Simulation summary

formula  space group  case  experiment  method  remark  result
Zr₆NbN₇  R3̄m  -  -  MACE-MPA-0 (machine-learned potential)  -  elastic constant C44 146.1 GPa; isotropic Poisson ratio (VRH) 0.301; longitudinal sound speed in the polycrystalline material 7.545 km/s; S-wave velocity of the polycrystalline material 4.028 km/s; elastic Debye temperature θ_D 584.2 K
HAlO₂  Pa3̄  under uniaxial strain of +0.8% in the [001] direction  -  PBEsol  -  reciprocal of the direction-averaged inverse hole effective mass 1.075 mₑ; ΔE vs. the undeformed cell 0.480 meV atom⁻¹; uniaxial normal stress (compression negative) 3.140 GPa
Nb2CN  P3m1  +3.6% uniaxial strain along [1-100]  -  PBEsol  -  average Poisson strain -1.518 %
GeSi₂C₂Sn  P3m1  ε_biax = +2.4% in the (0001) plane  -  PBE+D3(BJ)  -  electronic DOS in a window of about ±0.2 eV centered on the Fermi energy 0.108 states/eV per atom
YOs3AlSi  P63/mmc  -  -  PBE  -  electronic DOS in a window of about ±0.4 eV centered on the Fermi energy 0.946 states/eV per atom
PtCoPd₆  R3̄m  -  -  EAM (force field)  -  volume per atom 14.7 Å3/atom
K2Mn2Ge2O7  P-31m  -  -  r²SCAN  -  magnetization M 0.00 μB per atom
Pb₆S₃Se₂Te  P2/m  -  -  PET-OMat-S (machine-learned potential)  without LO-TO splitting  highest Γ-point phonon frequency 183 cm^-1
Hf₂CoNi₂Si₄  Imm2  -  -  PBE  -  a-axis length 3.867 Å; b 6.504 Å; length of lattice vector c 11.15 Å; mass density 7.649 g/cc; average nearest-neighbor distance 2.404 Å
ordered W₀.₇₅Mo₀.₂₅Se₂  Pmm2  under uniaxial strain of +0.8% in the [100] direction  -  GFN1-xTB (tight binding)  -  volume per atom 19.2 Å3/atom
PtSe₂  -  two-dimensional (2D) nanosheet, in-plane ε_xx = ε_yy = +1.2%  -  HSE06  doubtful: the k-points may have missed a band edge, or a crossing of bands  IP 6.28 eV
SbNbO₄  P2₁/c  -  SbNbO4 (stibiocolumbite, Pna21): refractive index 2.46 (at 589 nm, greatest principal value)  PBEsol  -  lowest ω_opt(Γ) (< 0 if imaginary) 51.41 cm^-1; mean clamped-ion dielectric constant 6.168; polarization-averaged long-wavelength refractive index 2.484
NbVReWS8  Pmm2  -  -  r²SCAN+D3(BJ)  -  formation enthalpy -0.94 eV per atom
LaScTa₂O₈  P2  keeping the YScTa₂O₈ lattice  -  PBE  -  CBM effective mass 2.41 mₑ
Ir₅B₄  P6₃/mmc  ε_biax = +1% in the (0001) plane  -  PET-OMAD-S (machine-learned potential)  -  ΔE vs. the undeformed cell 1.702 meV atom⁻¹; average in-plane stress (tensile positive) 2.428 GPa
NaCl-type CuBr  -  -  CuBr (F-43m): band gap 3.08 eV  PBEsol  doubtful: the gap is so narrow that the bands may be crossed or inverted  calculated electronic band gap 0.04 eV
K₅AgSe₃  P6̄2m  (0001) in-plane biaxial strain of +1.5%, no out-of-plane cell relaxation  -  PBEsol  -  ΔE vs. the undeformed cell 2.353 meV atom⁻¹; average in-plane stress (tensile positive) 0.703 GPa
Bi₃Cr₂MnO₉  Cmc2₁  -  -  r²SCAN  -  maximum site-projected spin moment 3.810 μ_B
Fe₂CoNi  P4/mmm  -  -  EAM (force field)  doubtful: it relaxed to a cell whose proportions differ from the given one's by over 8%  Hill-averaged shear modulus G_H 54.44 GPa; Young's modulus (Voigt–Reuss–Hill average) 146.2 GPa; elastic constant C11 177.0 GPa; elastic constant C12 145.3 GPa; elastic constant C13 144.6 GPa; elastic constant C33 175.8 GPa
AlB₃N₂P₂  P6̄m2  -  -  LDA  -  volume per atom 12.8 Å3/atom
normal spinel MgIn₂O₄  -  -  -  PBE  -  calculated electronic band gap 1.83 eV
SrSnTi2O6  P4/mmm  -  -  PBEsol  -  elastic constant C33 333.3 GPa; elastic constant C44 100.4 GPa; isotropic Poisson ratio (VRH) 0.267; longitudinal sound speed in the polycrystalline material 7.654 km/s; S-wave velocity of the polycrystalline material 4.318 km/s; elastic Debye temperature θ_D 627.7 K
Ge₂CO₆  C2  +1.5% shear, axes [010] and [100]  -  HSE06@PBE  -  calculated electronic band gap 5.70 eV
LiC  Immm  -  volume 11.99 Å³/atom (diffraction)  PBE  -  volume per atom 11.7 Å3/atom